Computed values

According to r2SCAN meta-GGA, In4CuAu in P4/mmm, tetragonal has an average volume per atom of 22.2 Å^3/atom. According to HSE06 hybrid DFT, InCu2Y2 in Immm, orthorhombic has an electronic DOS in a window of about ±0.2 eV centered on the Fermi energy of 0.561 states/eV per atom. At the r2SCAN meta-GGA level, SrLa2Se2F4 in I4/mmm shows a formation energy of -3.64 eV/atom. At the r2SCAN meta-GGA level, Ca4O3F2 in C2/m, monoclinic (remark: without LO-TO splitting) shows a maximum zone-center phonon frequency (no LO-TO splitting) of 475 cm^-1. According to MACE-MPA-0 (machine-learned potential), Mo2CSi in Pmn21, orthorhombic has a Voigt–Reuss–Hill shear modulus of 83.19 GPa, a VRH Young's modulus of 223.2 GPa, a Voigt-Reuss-Hill Poisson ratio ν_VRH of 0.341, a polycrystalline longitudinal elastic wave velocity v_l of 6.714 km/s, a shear sound speed (polycrystalline) of 3.295 km/s and a Θ_D (elastic) of 473.8 K. At the AM05 level, Ni3Pt5Ir in P31m, trigonal shows a formation energy of 0.00 eV/atom. At the MEAM (force field) level, AlCo7 in Fm-3m, cubic (+0.75% uniaxial strain parallel to [001]) shows an average volume per atom of 11.9 Å^3/atom. At the PET-OMat-S+D3(BJ) (machine-learned potential) level, Zn6SeSTe4 in I222, orthorhombic (under biaxial strain of -0.8% in the (010) plane) shows a strain-induced change in total energy of 0.957 meV/atom and a mean in-plane stress σ_∥ (positive = tensile) of -0.874 GPa. According to r2SCAN meta-GGA, Ag2BaS2 in I41/amd, tetragonal has a density of 5.166 g/cm^3, a mean nearest-neighbour distance of 2.529 Å, a cell length a of 6.412 Å, a c lattice constant of 13.04 Å and an Ag-site bond length averaged over the 2 nearest neighbours of 2.376 Å. At the GW (G0W0@PBEsol) level, Al3Hf in Pm-3m, cubic (12 GPa) shows an electronic DOS in a window of about ±0.2 eV centered on the Fermi energy of 0.436 states/eV per atom and a Fermi velocity averaged over the Fermi surface of 7.861 10⁵ m/s. At the HSE06 hybrid DFT level, ilmenite-type PbCaO3 shows a calculated E_g of 2.95 eV. At the DFT (PBEsol) level, In4GaBAs6 in Cm, monoclinic shows a shear sound speed (polycrystalline) of 2.262 km/s and a Θ_D (elastic) of 259.1 K. At the r2SCAN meta-GGA level, Sn2Sc6SiTe3 in C2/m, monoclinic (1.5 GPa) shows a calculated E_g of 0.00 eV. According to DFT (PBEsol), RuTa5 in Cmmm, orthorhombic (+4.5% uniaxial strain parallel to [100]) has an electronic DOS in a window of about ±0.2 eV centered on the Fermi energy of 0.743 states/eV per atom, a strain-induced change in total energy of 21.81 meV/atom and an applied uniaxial stress (σ > 0 for tension) of 9.841 GPa. According to HSE06 hybrid DFT, AlGa2TlAs4 in I-42m, tetragonal has a stiffness matrix element C13 of 47.99 GPa, a stiffness matrix element C33 of 104.2 GPa, a stiffness matrix element C44 of 50.85 GPa, a Voigt-Reuss-Hill Poisson ratio ν_VRH of 0.250, a polycrystalline longitudinal elastic wave velocity v_l of 4.581 km/s and a shear sound speed (polycrystalline) of 2.646 km/s. According to DFT (PBEsol), Na2Li2SrP2 in R-3m (remark: doubtful) has an ε_∞ (isotropic average) of 7.660 and a direction-averaged n(0) of 2.768. At the DFT-LDA level, Al6VTi in P4/mmm, tetragonal shows an average volume per atom of 14.6 Å^3/atom. At the DFT (PBEsol) level, In4P3Sb in P-43m shows a theoretical Vickers hardness (H_v, empirical model) of 4.092 GPa, a polycrystalline longitudinal elastic wave velocity v_l of 4.314 km/s, a shear sound speed (polycrystalline) of 2.311 km/s and a Θ_D (elastic) of 254.4 K. At the N12 level, InLuS2 in R3m, rhombohedral shows a formation energy of -1.23 eV/atom. According to HSE06+D3(BJ), NbW2S3Se3 in Cm, monoclinic has a calculated E_g of 0.00 eV. Experiment gives unstrained ZnIn2Se4 (alloy, I-42m) a smallest direct gap of 1.82 eV. According to HISS, ZnIn2Se4 in P-42m (-1% biaxial strain in the (001) plane) has a calculated minimum direct energy gap of 2.307 eV, a strain-induced change in total energy of 0.988 meV/atom and a mean in-plane stress σ_∥ (positive = tensile) of -0.606 GPa. At the PET-OMAD-S (machine-learned potential) level, NaSbS2 in R3m, rhombohedral (remark: without LO-TO splitting) shows a maximum zone-center phonon frequency (no LO-TO splitting) of 258 cm^-1. According to DFT (PBEsol), Fe2Sr2OS2F2 in I4/mmm, tetragonal (remark: without LO-TO splitting) has a maximum zone-center phonon frequency (no LO-TO splitting) of 514 cm^-1. According to r2SCAN+rVV10, ordered Cd0.5Zn0.5AlInO4 in Cm, monoclinic has a formation energy of -2.17 eV/atom.